- AgAu2TeSe3I [Cm]: vdW-DF3-opt2 (remark: doubtful: it relaxed to a cell whose proportions differ from the given one's by over 8%) calculated minimum direct band gap 0.672 eV
- GeSbSe3 [R-3]: HSE06+D3(BJ) calculated minimum direct band gap 0.392 eV
- LaYTl2S4 [P2/m], under biaxial strain of +1.6% in the (001) plane: hybrid DFT (HSE06) calculated minimum direct band gap 2.645 eV
- MgB2C2 [I4/mcm]: DFT-PBEsol calculated minimum direct band gap 1.382 eV
- BaMgZrSe4 [P4/nbm], +0.8% biaxial strain in the (001) plane: hybrid DFT (HSE06) calculated minimum direct band gap 3.398 eV, energy difference ΔE with respect to the unstrained lattice 0.635 meV/atom, average in-plane stress (σ_xx + σ_yy)/2 (tensile > 0) 0.385 GPa
- BaCaSnO4 [Cmcm]: hybrid DFT (HSE06) calculated minimum direct band gap 4.402 eV
- ordered Ge0.25Si0.75 [Pmmn]: MN12-SX calculated minimum direct band gap 1.227 eV
- ZnMoO4 [P2_1/c], under biaxial strain of -1% in the (001) plane: hybrid DFT (HSE06) calculated minimum direct band gap 5.796 eV; vs expt.: unstrained ZnMoO4 (P2/c): band gap 3.17 eV (powder, diffuse reflectance)
- LiLu2NbO6 [R3]: hybrid DFT (HSE06) calculated minimum direct band gap 5.655 eV
- SrZnB2O5 [C2]: GW (G0W0 from r2SCAN) calculated minimum direct band gap 6.886 eV
- B2NP [Pmn2_1], pressurized to 6 GPa: PBE0 calculated minimum direct band gap 2.358 eV
- Ba2H3Br [P-3m1]: hybrid DFT (HSE06) calculated minimum direct band gap 3.446 eV
- Pb4Cd2SnTe7 [R3m]: AM05 (remark: doubtful: the gap is so narrow that the bands may be crossed or inverted) calculated minimum direct band gap 0.561 eV
- YGaSe2 [Pm], in the unit cell of LaGaSe2: HISS calculated minimum direct band gap 1.478 eV
- LiHS [Ama2]: DFT-PBEsol calculated minimum direct band gap 3.279 eV
- Al7N2P4As [R3m]: hybrid DFT (HSE06) calculated minimum direct band gap 0.451 eV
- wurtzite BP: hybrid DFT (HSE06) calculated minimum direct band gap 3.621 eV; vs expt.: BP (F-43m): smallest direct gap 4.25 eV (film, photo- and electroreflectance)
- Y2PdZnO6 [R-3]: hybrid DFT (HSE06) calculated minimum direct band gap 3.372 eV, reciprocal of the direction-averaged inverse hole effective mass 1.712 m0
- Mg5STe4 [Imm2]: DFT (LDA) calculated minimum direct band gap 1.983 eV
- Ag2InGaSe4 [I-4]: PBE0-1/3 calculated minimum direct band gap 2.371 eV; vs expt.: AgGa0.5In0.5Se2 (alloy, I-42d): band gap 1.4 eV (optical transmission edge)
- InAl3PSb3 [R3m], in the unit cell of GaAl3PSb3: HSE12s calculated minimum direct band gap 1.151 eV
- LiCa2AgBr6 [R3], under uniaxial strain of +4.5% in the [1-100] direction: sX-LDA calculated minimum direct band gap 4.320 eV
- ordered CdSe0.25Te0.75 [Pm], -1.5% (001) biaxial strain, out-of-plane dimension fixed: TPSSh calculated minimum direct band gap 1.300 eV
- hexagonal perovskite BaNiO3, +3% (0001) biaxial strain, out-of-plane dimension fixed: r2SCAN50 calculated minimum direct band gap 6.134 eV